Simulation summary

Within DFT (PBE), hexagonal zinc telluride (P6$_{4}$22, no. 181) is found to have a polycrystalline shear modulus in the Voigt-Reuss-Hill approximation of 25.59 GPa, a Young's modulus (Voigt–Reuss–Hill average) of 65.15 GPa, a total energy per atom referenced to the zinc-blende (B3) structure of 151.3 meV atom⁻¹, a Poisson's ratio (Voigt–Reuss–Hill average) of 0.273 and a polycrystalline P-wave velocity of 3.690 km s⁻¹. When ZnTe (F-43m) is measured, the shear modulus is 23.5 GPa, the Young's modulus is 61.3 GPa (bulk sample, nanoindentation), the Poisson's ratio is 0.31 and the longitudinal speed of sound is 3.8 km/s (298 K).
Within PET-OMat-S (machine-learned potential), orthorhombic Fe$_{5}$CoB$_{6}$ (Amm2, no. 38) is found to have a polycrystalline shear modulus in the Voigt-Reuss-Hill approximation of 146.8 GPa and a Young's modulus (Voigt–Reuss–Hill average) of 369.8 GPa.
Within SevenNet-0 (machine-learned potential), Hg2BeSTe2 (Imm2) (remark: doubtful: it relaxed to a cell whose proportions differ from the given one's by over 8%) is found to have a polycrystalline shear modulus in the Voigt-Reuss-Hill approximation of 10.24 GPa, a Young's modulus (Voigt–Reuss–Hill average) of 28.52 GPa, a Poisson's ratio (Voigt–Reuss–Hill average) of 0.393, a polycrystalline P-wave velocity of 2.894 km s⁻¹, a shear sound speed (polycrystalline) of 1.217 km s⁻¹ and a Θ$_{D}$ (elastic) of 135.1 K.
Within SevenNet-l3i5 (machine-learned potential), B2AlN3 (Imm2) is found to have a polycrystalline shear modulus in the Voigt-Reuss-Hill approximation of 166.4 GPa, a Young's modulus (Voigt–Reuss–Hill average) of 414.3 GPa, a Poisson's ratio (Voigt–Reuss–Hill average) of 0.245, an empirical Vickers hardness estimate of 25.12 GPa, a polycrystalline P-wave velocity of 12.04 km s⁻¹ and a shear sound speed (polycrystalline) of 6.993 km s⁻¹.
Within SevenNet-l3i5 (machine-learned potential), SSeSn3Te (P3m1) (keeping the Pb3SSeTe lattice) is found to have a polycrystalline shear modulus in the Voigt-Reuss-Hill approximation of 5.57 GPa, a Young's modulus (Voigt–Reuss–Hill average) of 15.39 GPa, an elastic stiffness c11 of 52.13 GPa, an elastic stiffness c12 of 17.61 GPa, an elastic stiffness c13 of 14.42 GPa and an elastic stiffness c33 of 20.72 GPa.
Within PET-OMAD-S (machine-learned potential), purple plague (AuAl$_{2}$) is found to have a polycrystalline shear modulus in the Voigt-Reuss-Hill approximation of 36.29 GPa, a Young's modulus (Voigt–Reuss–Hill average) of 97.29 GPa, an elastic stiffness c11 of 133.2 GPa, an elastic stiffness c12 of 85.84 GPa, an elastic stiffness c44 of 48.33 GPa and a Poisson's ratio (Voigt–Reuss–Hill average) of 0.340.
Within PET-OMAD-S (machine-learned potential), half-Heusler MgAuSn (F-43m) is found to have a polycrystalline shear modulus in the Voigt-Reuss-Hill approximation of 30.83 GPa, a Young's modulus (Voigt–Reuss–Hill average) of 80.93 GPa, an elastic stiffness c11 of 104.8 GPa, an elastic stiffness c12 of 55.64 GPa, an elastic stiffness c44 of 35.89 GPa and a Poisson's ratio (Voigt–Reuss–Hill average) of 0.313.
Within MACE-MPA-0 (machine-learned potential), cubic Mg$_{7}$V (Fm-3m, no. 225) (remark: not the ground state) is found to have a polycrystalline shear modulus in the Voigt-Reuss-Hill approximation of 19.84 GPa, a Young's modulus (Voigt–Reuss–Hill average) of 51.28 GPa, an elastic stiffness c11 of 52.02 GPa, an elastic stiffness c12 of 35.65 GPa, an elastic stiffness c44 of 35.37 GPa and a Poisson's ratio (Voigt–Reuss–Hill average) of 0.292.
monoclinic ScInN$_{2}$ (C2/m, no. 12) was studied in PET-OMAD-S (machine-learned potential), where its polycrystalline shear modulus in the Voigt-Reuss-Hill approximation equals 111.7 GPa, its Young's modulus (Voigt–Reuss–Hill average) equals 277.8 GPa, its Poisson's ratio (Voigt–Reuss–Hill average) equals 0.244, its polycrystalline P-wave velocity equals 7.092 km s⁻¹, its shear sound speed (polycrystalline) equals 4.128 km s⁻¹ and its Θ$_{D}$ (elastic) equals 597.3 K.
Within PET-OMAD-S (machine-learned potential), orthorhombic ditungsten carbide (Pnnm, no. 58) is found to have a polycrystalline shear modulus in the Voigt-Reuss-Hill approximation of 140.5 GPa, a Young's modulus (Voigt–Reuss–Hill average) of 368.8 GPa, an energy per atom referenced to the Pbcn structure of -6.51 meV atom⁻¹, a Poisson's ratio (Voigt–Reuss–Hill average) of 0.313, a polycrystalline P-wave velocity of 5.493 km s⁻¹ and a shear sound speed (polycrystalline) of 2.868 km s⁻¹. In the lab, W2C (P-31m) shows a Poisson's ratio of 0.286 (polycrystal). In the lab, W2C (β) shows a Young's modulus of 420 GPa.
Within PET-OMat-S (machine-learned potential), trigonal Hf$_{5}$ZrN$_{6}$ (P-3m1, no. 164) is found to have a polycrystalline shear modulus in the Voigt-Reuss-Hill approximation of 134.8 GPa, a Young's modulus (Voigt–Reuss–Hill average) of 342.8 GPa, an elastic stiffness c11 of 420.3 GPa, an elastic stiffness c12 of 150.9 GPa, an elastic stiffness c13 of 179.9 GPa and an elastic stiffness c33 of 386.3 GPa.
monoclinic VNb$_{2}$TaO$_{8}$ (P2/m, no. 10) was studied in MACE-MPA-0 (machine-learned potential), where its polycrystalline shear modulus in the Voigt-Reuss-Hill approximation equals 62.04 GPa, its Young's modulus (Voigt–Reuss–Hill average) equals 164.1 GPa, its Poisson's ratio (Voigt–Reuss–Hill average) equals 0.323, its polycrystalline P-wave velocity equals 6.175 km s⁻¹, its shear sound speed (polycrystalline) equals 3.159 km s⁻¹ and its Θ$_{D}$ (elastic) equals 458.3 K.